formula  symmetry  system  method  remark  result  lab value
NiPtSi4  P21212  -  r2SCAN meta-GGA  -  E_form -0.28 eV per atom  -
PtPdHgIn  Pmmm  at 12 GPa  r2SCAN meta-GGA  -  a 3.737 Å; length of lattice vector b 4.182 Å; lattice parameter c 4.216 Å; calculated density 15.55 g/cm³; mean nearest-neighbour distance 2.804 Å; shortest center-to-vertex distance in the Pt coordination polyhedron 2.804 Å  -
orthorhombic K₂SI₃Br₃  Fmm2, No. 42  -  PET-OMat-S (machine-learned potential)  -  cell volume per atom 36.7 A^3/atom  -
orthorhombic Pt₄In₃Tl  Fmmm, No. 69  -  PET-OMAD-S (machine-learned potential)  doubtful: it relaxed to a cell whose proportions differ from the given one's by over 8%  E_form -0.25 eV per atom  -
triclinic C₂₈H₂₆Si₂  P1̄, No. 2  -  rVV10  doubtful: the cell isn't fully relaxed  cell volume per atom 10.4 A^3/atom  volume = 11.02 Å³/atom (296 K, diffraction)
hexagonal CdZnSSe  P6₃mc, No. 186  using the MgZnSSe cell parameters  HSE06 hybrid DFT  -  strong-absorption edge at α = 10 × 10⁴ cm⁻¹ 4.008 eV; reflectance R at λ = 589 nm 17.21 %; index of refraction n for 589 nm light 2.418; optical extinction coefficient at a wavelength of 589 nm 0.000; index of refraction n for 193 nm light 2.679; optical extinction coefficient at a wavelength of 193 nm 1.282  -
monoclinic Fe₃Pt  P2/m, No. 10  using the Fe₃Ni cell parameters  GGA-PBEsol  -  mean nearest-neighbour distance 2.392 Å; average Pt-site bond length (8 nearest neighbors) 2.469 Å  -
orthorhombic Hg₃ZnSe₃Te  Pmm2, No. 25  -  MN12-SX  -  calculated band-gap energy 0.17 eV  -
monoclinic Sb₂STe₂  P2/m, No. 10  +2% axial strain in the [010] direction  HSE06+D3  -  calculated smallest direct gap 0.554 eV; median of the energy distribution of optical transitions 2.288 eV; E_strain 2.335 meV/atom; stress along the uniaxial loading direction (positive for tension) 1.247 GPa  -
hexagonal RaO  P6₃/mmc, No. 194  -  r2SCAN meta-GGA  -  average electron effective mass 0.26 m_e  -
monoclinic CI₂OS  P2₁/c, No. 14  -  DD-r2SCANH+SOC  -  calculated smallest direct gap 2.958 eV  -
monoclinic LuScTa₂O₈  P2, No. 3  (100)-plane biaxial strain: +0.75%  GGA-PBEsol  doubtful  direction-averaged hole mass mh (harmonic mean) 2.038 m_e  -
Ti4CoHg3  P4/mmm  -  GGA-PBEsol  doubtful: it relaxed to a cell whose proportions differ from the given one's by over 8%  E_form -0.18 eV per atom  -
C4H12I4N2  P-1  -  DFT-LDA  -  calculated smallest direct gap 1.948 eV  -
trigonal ZrNbGaC  P3̄m1, No. 164  P3m1 configuration, 0% heteroatomic pairs  SG4  doubtful: it includes the strain energy of another functional's geometry  configurational energy relative to the ordered P6̄m2 structure containing 33% unlike pairs 17.97 meV/atom  -
tetragonal In₄B₂Sb₃As₃  P4̄m2, No. 115  -  r2SCAN meta-GGA  -  C33 99.63 GPa; C44 32.44 GPa; Poisson's ratio νH in the Hill approximation 0.307; empirically estimated Vickers hardness 4.095 GPa; polycrystalline longitudinal sound velocity 4.122 km/s; polycrystalline transverse sound velocity 2.175 km/s  -